Computed values

According to GGA-PBEsol, thallium bismuth sulfide in R3̄m, no. 166 has an elastic constant C33 of 63.73 GPa, an elastic constant C44 of 32.06 GPa, a Poisson's ratio (Hill average) of 0.279, a longitudinal speed of sound in a polycrystal of 3.263 km/s, a transverse speed of sound in a polycrystal of 1.807 km/s and an elastic Debye temperature of 202.0 K.
At the GGA-PBEsol level, magnesium zinc oxide (MgZnO₂) in P3m1, no. 156 (+2% equibiaxial strain in (0001)) shows an elastic constant C33 of 119.4 GPa, an elastic constant C44 of 50.03 GPa, an energy relative to the unstrained cell of 4.911 meV/atom, a mean in-plane stress, positive in tension of 3.401 GPa, a Poisson's ratio (Hill average) of 0.348 and a longitudinal speed of sound in a polycrystal of 6.369 km/s.
At the GGA-PBEsol level, MgGeSe3 in R-3 shows an elastic constant C33 of 88.68 GPa, an elastic constant C44 of 17.64 GPa, a Poisson's ratio (Hill average) of 0.344, a longitudinal speed of sound in a polycrystal of 4.256 km/s, a transverse speed of sound in a polycrystal of 2.073 km/s and an elastic Debye temperature of 246.6 K.
According to r²SCAN, Nb3W3Al2 in R32 has an elastic constant C33 of 309.1 GPa, an elastic constant C44 of 104.1 GPa, a Poisson's ratio (Hill average) of 0.315, a longitudinal speed of sound in a polycrystal of 5.412 km/s, a transverse speed of sound in a polycrystal of 2.814 km/s and an elastic Debye temperature of 369.7 K.
According to GGA-PBEsol, lonsdaleite silicon (+3% equibiaxial strain in (0001)) has an elastic constant C33 of 192.8 GPa, an elastic constant C44 of 47.00 GPa, an energy relative to the unstrained cell of 24.06 meV/atom, a mean in-plane stress, positive in tension of 6.123 GPa, a Poisson's ratio (Hill average) of 0.191 and a longitudinal speed of sound in a polycrystal of 8.305 km/s. In the lab, unstrained Si (Fd-3m) shows a Poisson's ratio of 0.23 (substrate, approximate) and a longitudinal speed of sound of 8430 m/s.
At the GGA-PBEsol level, LaB2C2 in P4/mbm shows an elastic constant C33 of 225.1 GPa, an elastic constant C44 of 94.57 GPa, a Poisson's ratio (Hill average) of 0.215, a longitudinal speed of sound in a polycrystal of 7.873 km/s, a transverse speed of sound in a polycrystal of 4.743 km/s and an elastic Debye temperature of 695.2 K.
According to GGA-PBEsol, cadmium zinc sulfide (CdZnS₂) in P4̄m2, no. 115 (-1.2% equibiaxial strain in (001)) has an elastic constant C33 of 100.4 GPa, an elastic constant C44 of 33.37 GPa, an energy relative to the unstrained cell of 1.633 meV/atom, a Poisson's ratio (Hill average) of 0.353, a longitudinal speed of sound in a polycrystal of 4.743 km/s and a transverse speed of sound in a polycrystal of 2.262 km/s.
At the GGA-PBEsol level, BaAlGeH in P3m1, no. 156 (at 8 gigapascals) shows an elastic constant C33 of 80.44 GPa, an elastic constant C44 of 67.56 GPa, a Poisson's ratio (Hill average) of 0.230, a longitudinal speed of sound in a polycrystal of 5.283 km/s, a transverse speed of sound in a polycrystal of 3.127 km/s and an elastic Debye temperature of 392.4 K.
According to GGA-PBEsol, AlB2-type HfB2 in P6/mmm has an elastic constant C33 of 475.9 GPa, an elastic constant C44 of 276.5 GPa, a Poisson's ratio (Hill average) of 0.135, a longitudinal speed of sound in a polycrystal of 7.293 km/s, a transverse speed of sound in a polycrystal of 4.736 km/s and an elastic Debye temperature of 723.8 K. Experimentally, it has a Poisson's ratio of 0.12 (298 K) and a Debye temperature of 499 K (calorimetric, low-temperature heat capacity).
At the r²SCAN level, WMoC in I41md shows an elastic constant C33 of 524.9 GPa, an elastic constant C44 of 162.1 GPa, a Drude plasma energy (mean over directions) of 4.761 eV, a Drude plasma energy (in the basal plane) of 4.859 eV, a Drude plasma energy (along c) of 4.557 eV and a resistivity times mean free path, ρλ (mean over directions) of 11.93 10⁻¹⁶ Ω m².
According to GGA-PBEsol, CaAl2Si2-type BaCd₂As₂ has an elastic constant C33 of 85.46 GPa, an elastic constant C44 of 23.57 GPa, a Poisson's ratio (Hill average) of 0.268, a longitudinal speed of sound in a polycrystal of 3.747 km/s, a transverse speed of sound in a polycrystal of 2.110 km/s and an elastic Debye temperature of 233.8 K.
At the PBE+D3(BJ) level, 2H-tin disulfide in P3̄m1, no. 164 (+0.5% equibiaxial strain in (0001)) shows an elastic constant C33 of 29.28 GPa, an elastic constant C44 of 11.67 GPa, an energy relative to the unstrained cell of 0.463 meV/atom, a mean in-plane stress, positive in tension of 0.698 GPa and a Poisson's ratio (Hill average) of 0.231. Experimentally, unstrained SnS2 (2H (also labelled 1T), trigonal berndtite, P-3m1) has a C33 of 39 GPa (single crystal, 295 K, rho*v_L^2 from time-domain Brillouin scattering velocity).